First-principles data

According to SCAN, BiSeI in Pnma has a calculated energy gap of 1.68 eV. As measured, it has a band gap of 1.32 eV (SbSI type).
At the DFT (PBE) level, AlB2-type hafnium diboride shows a volume of 10.0 Å3/atom. Experimentally, HfB2 (P6/mmm) has a volume of 9.90 Å³/atom (diffraction).
According to revTPSS, B2 HfRu in Pm-3m has a formation energy per atom of -0.79 eV/atom. As measured, HfRu (Pm-3m) has a formation enthalpy of -183.6 kJ/mol (calorimetry).
At the mTASK level, RuIn₃ in #136 (based on the r2SCAN crystal structure) shows a calculated smallest direct band-gap energy Eg,dir of 0.94 eV.
At the G0W0 from PBE level, KGaSnSe4 in I222 (on the r2SCAN+rVV10 structure) shows a calculated smallest direct band-gap energy Eg,dir of 3.07 eV. Experimentally, KGaSnSe4 (γ, cubic, Pa-3) has a band gap of 2.1 eV.
At the r²SCAN, corrected for spin-orbit coupling level, double perovskite strontium yttrium tantalate shows a calculated energy gap of 4.38 eV. Experiment gives it an optical gap of 4.7 eV (at room temperature, from the onset of optical absorption).
According to DFT (PBE), Sr₂Bi₂O₅ in #62 has a calculated energy gap of 2.30 eV.
At the rev-vdW-DF2 level, rock-salt lead telluride (remark: without LO-TO splitting) shows a highest Γ-point phonon frequency of 38 cm^-1. As measured, PbTe (Fm-3m) has a highest zone-centre phonon of 31.7 cm⁻¹ (a transverse optical mode, at 300 K).
At the r²SCAN+D3 level, cubic BaTiO3 in Pm-3m shows a K0 of 185 GPa. As measured, BaTiO3 (Pm-3m) has a bulk modulus of 200 GPa (cubic perovskite).
According to RPBE, hexagonal niobium disilicide has a lattice constant a of 4.835 Å and a lattice parameter c of 6.642 Å. In the lab, it shows a = 4.797, c = 6.592 Å (CrSi2 type).
According to vdW-DF2, Ba₄Ru₃O₁₀ in #64 has a single-crystal elastic constant C33 of 131 GPa, a single-crystal elastic constant C44 of 45.6 GPa and a single-crystal elastic constant C66 of 30.9 GPa.
According to BLYP, δ-cesium tin iodide has a lattice constant a of 11.655 Å, a b-axis length of 4.961 Å and a lattice parameter c of 18.331 Å. In experiments on it, a = 10.35, b = 4.763, c = 17.684 Å (300 K, diffraction, on the paper's own axes).
According to SCAN, famatinite-type Cu₃SbSe₄ has an isotropic modulus of rigidity of 23.3 GPa, a polycrystalline elastic modulus E of 62.4 GPa, a Poisson coefficient ν in the isotropic approximation of 0.342, a single-crystal elastic constant C11 of 86.6 GPa, a single-crystal elastic constant C12 of 56.0 GPa and a single-crystal elastic constant C13 of 55.8 GPa. Experimentally, it has a shear modulus of 19 GPa (298 K), a Young's modulus of 53 GPa (298 K) and a Poisson's ratio of 0.3 (polycrystal, 96.6% dense, 295 K, from measured sound velocities).
At the r2SCAN meta-GGA level, Nb₂CAs MAX phase shows a volume of 14.4 Å3/atom.
At the r²SCAN+rVV10 level, Ba₂ZnSi₂O₇ in #15 shows a lattice constant a of 8.408 Å, a b-axis length of 10.680 Å, a lattice parameter c of 8.419 Å and an angle β between lattice vectors a and c of 111.27 degrees.
At the r²SCAN+D4 level, Tl2SeO4 in Pnma shows a lattice constant a of 7.917 Å, a b-axis length of 5.959 Å and a lattice parameter c of 10.936 Å. In experiments on Tl2SeO4 (Pnma), a = 7.939, b = 6.084, c = 10.965 Å (diffraction, on the paper's own axes).
At the HSE06 hybrid DFT level, Ba2ZnV2O8 in P21/c shows a formation energy per atom of -2.70 eV/atom.
At the HSE06 hybrid DFT level, aluminium iodide in #14 shows a lattice constant a of 10.219 Å, a b-axis length of 6.756 Å, a lattice parameter c of 12.759 Å and an angle β between lattice vectors a and c of 108.33 degrees.
According to G0W0 from r²SCAN, plus r²SCAN's shift by spin-orbit coupling, P2Se5 in P21/c (on the r2SCAN+rVV10 structure) has a calculated energy gap of 2.33 eV.
At the BEEF-vdW level, cubic perovskite TlMnCl3 in Pm-3m shows a K0 of 29 GPa.
At the B3LYP level, Ba₂EuSbO₆ in #225 shows a high-frequency relative permittivity of 3.88.
According to BLYP, zinc-blende cadmium telluride in #216 (remark: without LO-TO splitting) has a highest Γ-point phonon frequency of 118 cm^-1. Experimentally, it has a highest zone-centre phonon of 141 cm⁻¹ (Raman scattering).
At the QSGW level, calcium tantalum oxynitride in #26 (based on the r2SCAN crystal structure) shows a calculated smallest direct band-gap energy Eg,dir of 3.61 eV. As measured, CaTaO2N (orthorhombic perovskite, Pnma) has a band gap of 2.4 eV (powder, diffuse reflectance).
According to vdW-DF3-opt2, Ba2SmInTe5 in Cmc21 has a lattice constant a of 4.565 Å, a b-axis length of 20.200 Å and a lattice parameter c of 14.072 Å. When it is measured, a = 4.535, b = 20.151, c = 14.086 Å (153 K, diffraction, on the paper's own axes).
At the revPBE+D3 level, LaV₂Al₂₀ in #227 shows a magnetic moment per atom of 0.00 μ_B/atom.
At the MS2 level, 1T-SnSe2 in P-3m1 shows a volume of 28.2 Å3/atom. When it is measured, the volume is 25.64 Å³/atom (diffraction).
At the AM05 level, pyrite-type manganese disulfide shows a volume of 13.3 Å3/atom. In the lab, it shows a volume of 18.76 Å³/atom (diffraction).
At the DFT (PBE) level, zinc selenite in #61 shows a volume of 14.5 Å3/atom. As measured, ZnSeO3 (Pbca) has a volume of 13.40 Å³/atom (diffraction).
At the optB88-vdW level, hexagonal LaBr3 in P63/m shows a formation energy per atom of -2.10 eV/atom. In experiments on it, the formation enthalpy is -907.2 kJ/mol.
According to r²SCAN0, KIn(TeO₃)₂ in #62 has a lattice constant a of 13.352 Å, a b-axis length of 5.813 Å and a lattice parameter c of 8.269 Å. Experiment gives KIn(TeO3)2 (Pnma) a = 13.304, b = 5.834, c = 8.251 Å (298 K, diffraction, on the paper's own axes).
According to r²SCAN+D4, Cu3Mg(OH)6Cl2 in P-3m1 has a magnetic moment per atom of 0.17 μ_B/atom.
According to revPBE+D3, ruthenium(IV) oxide in #136 has a magnetic moment per atom of 0.00 μ_B/atom.